r2SCAN+U run on CoTiF₆ [R3̄, no. 148] (remark: without LO-TO splitting) finished: ω_max(Γ) = 646 cm-1
r²SCAN run on wurtzite BeTe finished: rms atomic displacement of beryllium per Cartesian direction at 0 K = 0.069 Å, rms atomic displacement of tellurium per Cartesian direction at 0 K = 0.036 Å
r2SCAN + SOC run on B20 PtGa, holes (remark: The undoped crystal's own electrons and holes change the coefficient by 10 μV/K or more up to 10²¹ per cm³ at 300 K, up to 10²¹ at 600 K and up to 10²¹ at 900 K, and the second set's often at heavier doping and lower temperature too. Those values hang on the overlap, and on giving electrons and holes the same relaxation time. HSE06 gives these bands no gap) finished: thermopower S with 1e+18 carriers/cm³ at 900 K = 36 μV/K, thermopower S with 1e+19 carriers/cm³ at 900 K = 36 μV/K, thermopower S with 1e+20 carriers/cm³ at 900 K = 36 μV/K, thermopower S with 1e+21 carriers/cm³ at 900 K = 40 μV/K
r2SCAN + SOC run on ZnGa₂TeSe₃ [P1, no. 1], electrons in the conduction band finished: thermopower S with 1e+18 carriers/cm³ at 900 K = -510 μV/K, thermopower S with 1e+19 carriers/cm³ at 900 K = -318 μV/K, thermopower S with 1e+20 carriers/cm³ at 900 K = -162 μV/K
r2SCAN+U and HSE06 run on SrLa₂Cr₂O₇ [I4/mmm, no. 139] finished: ε_inf = 4.60, lattice contribution to the permittivity ε_latt = 17.2, real part of the refractive index = 2.15, birefringence = 0.037, sub-gap reflectivity R = 0.133, electronic polarisability = 19.9 Å³ per formula unit
HSE06 + SOC run on CaHfSiO₅ [C2/c, no. 15], electrons in the conduction band finished: maximum S²σ/τ at 300 K for abs(S) ≥ 100 μV/K = 3.8 ×10¹⁰ W/(m K² s)
r2SCAN+U run on Ba₂VO₄ [P2₁/c, no. 14] finished: max. phonon frequency = 788 cm-1, frequency of the uppermost LO branch as q → 0 = 788 cm-1, phonon band centre = 276 cm-1, Debye temperature from the first moment of the phonon density of states = 529 K, widest gap in the phonon density of states = 215 cm-1, zero-point energy = 51.3 meV atom⁻¹
r²SCAN run on La₂AgAlS₅ [Cmc2₁, no. 36] finished: strongest infrared line wavenumber = 205 cm-1, integrated intensity of the strongest infrared absorption band = 752 km/mol, total infrared intensity = 4678 km/mol, highest polar longitudinal optical phonon frequency = 475 cm-1
r2SCAN+rVV10 run on Bi3Se4 [R-3m] finished: pressure derivative of the highest mode frequency = 1.1 cm-1/GPa, −d ln ω_max/d ln V = 0.20, bulk modulus of elasticity = 31 GPa
r2SCAN + SOC run on Li2Sn(OH)6 [P21/c], holes (remark: The holes are so heavy that they may hop rather than move in bands, which the calculation assumes) finished: peak τ-scaled power factor σS²/τ at 300 K = 7.3 ×10¹⁰ W/(m K² s), peak τ-scaled power factor σS²/τ at 600 K = 9.3 ×10¹⁰ W/(m K² s), peak τ-scaled power factor σS²/τ at 900 K = 9.3 ×10¹⁰ W/(m K² s)
r²SCAN run on InVO₄ [I4₁/amd, no. 141] (remark: without LO-TO splitting) finished: ω_max(Γ) = 927 cm-1 [observed: InVO4 (Cmcm): highest zone-centre phonon = 918 cm⁻¹ (Raman)]
r²SCAN run on Zr3Pd4Bi4 [I-42m] finished: rms atomic displacement of zirconium per Cartesian direction at 0 K = 0.036 Å, rms atomic displacement of palladium per Cartesian direction at 0 K = 0.037 Å, rms atomic displacement of bismuth per Cartesian direction at 0 K = 0.032 Å
HSE06 + SOC run on Zr₂Ni₂GaBi [I4̄2d, no. 122] finished: intrinsic thermopower at 300 K with a scattering rate proportional to the density of states = -884 μV/K, intrinsic thermopower at 600 K with a scattering rate proportional to the density of states = -440 μV/K, intrinsic thermopower at 900 K with a scattering rate proportional to the density of states = -318 μV/K
HSE06 + SOC run on BaCuAs [P6₃/mmc, no. 194], holes finished: thermopower S with 1e+18 carriers/cm³ at 300 K = 151 μV/K, thermopower S with 1e+19 carriers/cm³ at 300 K = 127 μV/K, thermopower S with 1e+20 carriers/cm³ at 300 K = 67 μV/K
r2SCAN+rVV10 run on Ag₂ReCl₆ [R3̄, no. 148] finished: Re–Cl nearest-neighbor distance = 2.36 Å, Ag–Cl nearest-neighbor distance = 2.56 Å
r²SCAN run on Mn5B3 [I4/mcm] finished: mean onsite force constant of the manganese atoms = 246 N/m, mean onsite force constant of the boron atoms = 198 N/m
r2SCAN + SOC run on Ca₄Sb₂Te [I4̄2d, no. 122] finished: intrinsic conductivity per unit relaxation time (σ/τ) at T = 900 K = 0.0021 ×10¹⁸ per Ω m s
r²SCAN run on Y₃AgGeS₇ [P6₃, no. 173] finished: max. phonon frequency = 439 cm-1, frequency of the uppermost LO branch as q → 0 = 439 cm-1, phonon band centre = 201 cm-1, Debye temperature from the first moment of the phonon density of states = 385 K, widest gap in the phonon density of states = 47 cm-1, zero-point energy = 37.3 meV atom⁻¹
r2SCAN + SOC run on MgTe [R3m, no. 160], holes finished: thermopower S with 1e+18 carriers/cm³ at 300 K = 556 μV/K, thermopower S with 1e+19 carriers/cm³ at 300 K = 358 μV/K, thermopower S with 1e+20 carriers/cm³ at 300 K = 172 μV/K, thermopower S with 1e+21 carriers/cm³ at 300 K = 46 μV/K
HSE06 + SOC run on Rb₂C₆O₄Br₂·2H₂O [P2₁/c, no. 14], electrons in the conduction band (remark: The electrons are so heavy that they may hop rather than move in bands, which the calculation assumes) finished: thermopower S with 1e+18 carriers/cm³ at 900 K = -769 μV/K, thermopower S with 1e+19 carriers/cm³ at 900 K = -571 μV/K, thermopower S with 1e+20 carriers/cm³ at 900 K = -371 μV/K, thermopower S with 1e+21 carriers/cm³ at 900 K = -162 μV/K
r2SCAN and r2SCAN+rVV10 run on NaTbSe₂ [R3̄m, no. 166] finished: static relative permittivity = 13.2
HSE06 + SOC run on Cu3NbSe3S [R3m], electrons finished: thermopower S with 1e+18 carriers/cm³ at 600 K = -694 μV/K, thermopower S with 1e+19 carriers/cm³ at 600 K = -496 μV/K, thermopower S with 1e+20 carriers/cm³ at 600 K = -300 μV/K, thermopower S with 1e+21 carriers/cm³ at 600 K = -119 μV/K
r²SCAN run on zinc blende Ge₀.₅Si₀.₅ [F4̄3m, no. 216] (remark: signs depend on the cell's orientation) finished: piezoelectric modulus d14 = 0.5 pC/N
HSE06 + SOC run on SrZnCl₄ [I4₁/a, no. 88], holes finished: thermopower S with 1e+18 carriers/cm³ at 300 K = 683 μV/K, thermopower S with 1e+19 carriers/cm³ at 300 K = 486 μV/K, thermopower S with 1e+20 carriers/cm³ at 300 K = 295 μV/K, thermopower S with 1e+21 carriers/cm³ at 300 K = 130 μV/K
r2SCAN+U run on MnTiO₃ [R3c, no. 161], evaluated at temperature T = 300 K finished: cutoff frequency for 50% of the phonon heat transport in 100 nm grains = 107 cm-1, cutoff frequency for 90% of the phonon heat transport in 100 nm grains = 282 cm-1
r2SCAN+U run on MgVO₂ [Fd3̄m, no. 227], evaluated at temperature T = 600 K finished: median mean free path of heat carriers = 47 nm, median group velocity vg of the heat carriers = 4.6 km s⁻¹, median phonon lifetime (heat-carrying modes) = 12 ps
r2SCAN + SOC run on PtTi₃S₈ [R3̄m, no. 166], electrons in the conduction band (remark: The undoped crystal's own electrons and holes change the coefficient by 10 μV/K or more up to 10¹⁸ per cm³ at 300 K, up to 10¹⁹ at 600 K and up to 10²⁰ at 900 K, and the second set's often at heavier doping and lower temperature too. Those values, of which some even have their sign reversed, hang on the gap, and on giving electrons and holes the same relaxation time. r2SCAN usually makes a gap too narrow. HSE06 gives these bands a gap of 0.74 eV) finished: peak τ-scaled power factor σS²/τ at 300 K = 22 ×10¹⁰ W/(m K² s), peak τ-scaled power factor σS²/τ at 600 K = 55 ×10¹⁰ W/(m K² s), peak τ-scaled power factor σS²/τ at 900 K = 79 ×10¹⁰ W/(m K² s)
r2SCAN and HSE06 run on Ba2CaCu2ZnO6 [P4/mmm] finished: ε_inf = 4.21, lattice contribution to the permittivity ε_latt = 7.05, real part of the refractive index = 2.05, birefringence = 0.138, sub-gap reflectivity R = 0.119, electronic polarisability = 22.9 Å³ per formula unit
r2SCAN+rVV10 run on Ag₂CdGeTe₃Se [Cm, no. 8] finished: Ag phonon band center = 80 cm-1, Cd phonon band center = 88 cm-1, Ge phonon band center = 178 cm-1, Te phonon band center = 108 cm-1, Se phonon band center = 145 cm-1
r²SCAN run on BiCu₃S₄ [I4̄2m, no. 121] finished: pressure derivative of the highest mode frequency = 6.9 cm-1/GPa, −d ln ω_max/d ln V = 1.74, minimum mode Grüneisen parameter for frequencies at or above 50 cm-1 = -1.4, bulk modulus of elasticity = 75 GPa
r2SCAN + SOC run on CsBF₄ [Pnma, no. 62], holes (remark: The holes are so heavy that they may hop rather than move in bands, which the calculation assumes) finished: thermopower S with 1e+18 carriers/cm³ at 300 K = 834 μV/K, thermopower S with 1e+19 carriers/cm³ at 300 K = 635 μV/K, thermopower S with 1e+20 carriers/cm³ at 300 K = 437 μV/K, thermopower S with 1e+21 carriers/cm³ at 300 K = 239 μV/K
r2SCAN+rVV10 run on SrSn₃Se₄ [Pm, no. 6] finished: vib. free energy (50 K) = 18 meV atom⁻¹, vib. free energy (100 K) = 11 meV atom⁻¹, vib. free energy (200 K) = -18 meV atom⁻¹, vib. free energy (298 K) = -59 meV atom⁻¹, vib. free energy (600 K) = -229 meV atom⁻¹, vib. free energy (1000 K) = -514 meV atom⁻¹